Ga₃P₂N [P3m1] by PET-OMAD-S (machine-learned potential) => Hill shear modulus 48.77 GPa, modulus of elasticity (Hill average) 125.1 GPa, C11 160.6 GPa, C12 61.43 GPa, C13 55.18 GPa, C33 203.6 GPa
CaCu₅ [P6/mmm] by PBEsol (remark: doubtful) => 300 K lattice-scattering resistivity along c 3.967 micro-ohm cm
rock-salt sodium fluoride [Fm3̄m], +0.5% biaxial strain parallel to (001) by WC => atomic volume 13 Å^3/atom; vs experiment: unstrained NaF (Fm-3m): volume 12.49 Å³/atom (341 K, diffraction)
L12 AuPd₃ by PBE => formation energy per atom -0.1 eV/atom